DFT results

compound, symmetry, system, theory, remark, theoretical band gap [eV], observed
ordered Mg0.5Cd0.5Te(11-20), P3m1, 7.0 Å thick film, HSE06@PBE, -, 2.80, -
Ga2TeS, -, sheet, HSE06 hybrid DFT, -, 2.53, -
Ba2FeTaO6, P4/mmm, -, r2SCAN meta-GGA, not the ground state, 0.00, -
rock-salt AgCl(110), -, 9.6 Å thick film, HSE06@PBE, -, 2.39, bulk AgCl (Fm-3m): band gap 3.2 eV (indirect)
AlBAs2(11-20), R3m, 9.3 Å thick film, HSE06 hybrid DFT, -, 1.12, -
FeB-type ZrGe(100), -, 7.0 Å thick film, DFT-LDA, -, 0.00, "bulk ZrGe (Pnma): band gap 0 eV (metallic, no gap)"
ordered AgMg2GaSe1.5S2.5, P1, -, HSE06@PBE, -, 2.97, -
W3GeSi5, Cm, "(010) surface, 9.1 Å film", DFT (PBEsol), -, 0.00, -
ordered In0.75Ga0.25Se0.75S0.25, Pm, "2D slab, 1 ML", HSE06@PBE, -, 2.35, -
GeSiO3, R-3, -, HSE06@PBE, -, 3.77, -
TiO2(B), -, "(100) slab, 5.9 Å thick film", DFT (PBE), -, 3.27, "TiO2 (TiO2 (B), C2/m): band gap 3.0 eV (n-type)"
ordered In0.5Ga0.5P0.5As0.5(11-20), R3m, 6.2 Å thick film, HSE06@PBE, -, 1.12, -
Li2TaNbO6, R-3, "(11-20) surface, 5.2 Å film", HSE06@PBE, "doubtful: the cells may differ in a second way, such as a distortion that only some of them made, so their differences needn't come from the stated change", 5.57, -
rock-salt SnSe(001), -, 14.9 Å thick film, HSE06 hybrid DFT, -, 0.17, "bulk SnSe (Pnma): band gap 0.91 eV (300 K, optical absorption edge)"
MoGeSi, P21/m, "(010) surface, 6.8 Å film", DFT (PBEsol), -, 0.00, -
AuYSe2, P3m1, -, HSE06 hybrid DFT, -, 0.62, -
ordered W0.5Mo0.5S2, Pmma, "2D slab, thickness of 4 layers", PBE0@PBE, -, 2.15, "W0.5Mo0.5S2 (alloy, P63/mmc): band gap 2.2 eV (1 layer, 300 K, scanning tunnelling spectroscopy)"
YAlO3, R-3c, "(11-20) surface, 7.9 Å film", optB88-vdW, -, 4.07, -
AlGa2B3P6, Cm, -, HSE06@PBE, -, 1.24, -
LaBiScAlO6, R3, -, DFT-LDA, -, 2.92, -
rhombohedral WS2, -, "2D slab, 1 ML", rev-vdW-DF2, -, 1.90, "WS2 (R3m): optical gap 2.02 eV (film, 1 layer, photoluminescence band centre)"
ZrO2, -, "(100) film, about 8 Å thick, with S for the outermost O", HSE06@PBE, -, 2.52, -
Y2InGa3N6, P31m, -, rev-vdW-DF2, -, 0.97, -
costibite CoSbS(100), -, 7.2 Å thick film, DFT (PBEsol), -, 0.00, "bulk CoSbS (phase not stated): band gap 0.69 eV (from high-temperature resistivity, resistivity Arrhenius fit)"
AlP, -, "slab cut parallel to the (110) plane, ca. 10 Å thick, outermost phosphorus exchanged for arsenic", HSE06@PBE, -, 1.48, -
SnGe2SeTe2(010), Cm, 6.3 Å thick film, PW91, -, 0.42, -
α-cristobalite SiO2, P41212, -, PW91, -, 5.59, SiO2 (phase not stated): band gap 9.0 eV (indirect)
HfSSe, P3m1, "2D slab, thickness of 3 layers", DFT-LDA, -, 0.45, -
cubic SrTiO3, -, -, B3LYP, -, 3.67, "band gap 3.25 eV (perovskite, ellipsometry)"
ordered Hf0.5Zr0.5O2(110), I41/a, 3.6 Å thick film, DFT (PBE), -, 3.75, -
B1 PbS(110), -, 8.3 Å thick film, DFT (PBEsol), -, 1.25, "bulk PbS (cubic, Fm-3m): band gap 0.41 eV (298 K)"
CdAl2, Immm, -, DFT-LDA, -, 0.00, -